First-principles data

Formula  Symmetry  Case  Method  Remark  Result  measured
vacancy-ordered double perovskite Cl₆Cs₂Mo  -  neutral Mo vacancy, 36-atom host supercell, chemical potentials taken from the elemental phases  DFT-PBEsol  doubtful: it includes the strain energy of another functional's geometry  defect formation energy 6.60 eV  -
Ag₂AlCu₂  I4mm, tetragonal  -  DFT-r2SCAN  -  density of states within about 0.2 eV of the Fermi level 0.243 states/eV per atom  -
FeMoAs2  Pmn21  W substituting for Mo, 25% W  DFT-PBE  -  density of states within about 0.4 eV of the Fermi level 0.685 states/eV per atom; spin polarisation near the Fermi level -43.91 %; net spin moment of the cell 8.103 μB; largest spin moment on one atom 1.960 μB  -
CN₂Ta₃  P-6m2, hexagonal  neutral N vacancy, 24-atom host supercell, chemical potentials taken from the elemental phases  PET-MAD-S 1.6 (machine-learned potential)  -  defect formation energy 4.10 eV  -
WC-type MoN  P-6m2  -  DFT-PBEsol  doubtful: it includes the strain energy of another functional's geometry  energy of formation -0.54 eV per atom  MoN (phase not stated): formation enthalpy -70 kJ/mol
(100)-oriented MnP-type AsMo surface  Pnma, orthorhombic  9.1 Å thick layer  DFT-PBE  -  density of states within about 0.2 eV of the Fermi level 0.806 states/eV per atom  -
WTeMoO9  P3m1  -  DFT-PBEsol  -  volume 13.6 Å³ per atom  -
cubic Na₃Sb  -  -  PET-OMAD-S (machine-learned potential)  -  volume 25.9 Å³ per atom  Na3Sb (P63/mmc): volume 29.48 Å³/atom (diffraction)
(11-20)-oriented rhombohedral perovskite AlBiO₃ surface  -  5.4 Å thick layer  DFT-PBEsol  -  electron affinity 2.11 eV  -
(010)-oriented Al₆As₃P₂Sb surface  Cm, monoclinic  12.1 Å thick layer  DFT-PBEsol  doubtful: it includes the strain energy of another functional's geometry  surface energy 0.74 J/m²  -
K2MnS2  Ibam  As substituting for S, 12.5% As  DFT-r2SCAN  not the ground state  net spin moment of the cell 19 μB; largest spin moment on one atom 4.196 μB  -
baddeleyite O₂Ti  -  -  DFT-r2SCAN  -  shortest distance between two atoms 1.877 Å  -
(001)-oriented AgMg₂ surface  I4/mmm, tetragonal  15.1 Å thick layer  r²SCAN+D3(BJ)  doubtful: it includes the strain energy of another functional's geometry  surface energy 1.00 J/m²  -
WMo2S6  Cm  sheet, 1 layer  DFT-PBE  -  calculated smallest direct gap 1.829 eV  -
S₃Sb₄Te₃  C2/m, monoclinic  -  PET-MAD-S 1.6+D3(BJ) (machine-learned potential)  -  bulk modulus 29 GPa  -
N₂VW  Pmm2, orthorhombic  -  DFT-r2SCAN  -  lattice constant a 2.760 Å; lattice constant b 2.817 Å; lattice constant c 4.854 Å  -
HfN₄Ti₃  Pm-3m, cubic  -  LAK  -  density of states within about 0.4 eV of the Fermi level 0.405 states/eV per atom  -
AsGa₆In₆P₉Sb₂  Pm, monoclinic  -  DFT (LDA)  doubtful: it includes the strain energy of another functional's geometry  energy of mixing from In2Ga2P3As and In2Ga2P3Sb in the Pmm2 structure 2.295 meV/atom  -
MgO  Fm-3m  -  SCAN  -  calculated smallest direct gap 5.753 eV  band gap 7.8 eV (magnesia)
MoPt₂Si₃  Pmc2₁, orthorhombic  Ga incorporated on the Si sublattice (next to 1 Mo, 5 Pt and 2 Si), 1 out of 12  PET-MAD-S 1.6 (machine-learned potential)  -  substitution energy 0.16 eV  -
MoNbW₂  P2/m, monoclinic  Hf incorporated on the Nb sublattice, with 12.5% hafnium and +1% equibiaxial strain parallel to (001) in the ordered crystal's frame  DFT-PBEsol  -  lattice constant a 2.772 Å; lattice constant b 4.544 Å; lattice constant c 5.223 Å; mean distance from the doped site to its 8 nearest neighbours 2.789 Å; change in volume per atom 0.158 %  -
hexagonal-diamond Ge  P63/mmc  (11-20) surface, 16.2 Å film, hydrogen-capped  SCAN  -  electron affinity 3.70 eV  -
Si2GeN4  P1  -  DFT-PBE  -  mean electron mass 0.48 electron masses  -
6H-CdI2  P3m1  -  DFT-PBE  -  calculated smallest direct gap 2.438 eV  CdI2 (P63mc): smallest direct gap 3.8 eV (at an unstated temperature, by optical reflectivity, on a single crystal)